compound & symmetry & case & theory & remark & net magnetic moment μ [μ_B/atom] & experiment \\
\hline
La$_4$NiO$_7$ & No. 12 & - & r2SCAN & - & 0.00 & - \\
K$_2$CoSe$_2$ & No. 72 & - & PBE & not the ground state & 0.60 & - \\
NaFeO$_2$ & No. 12 & -1% biaxial strain in the (001) plane & AM05 & - & 0.00 & unstrained NaFeO2 (R-3m): saturation moment per atom = 1.25 μB (in a saturating field, pulsed-field magnetization to 25 T) \\
InMnO$_3$ & No. 194 & spins ferromagnetic & LDA+U & - & 0.80 & - \\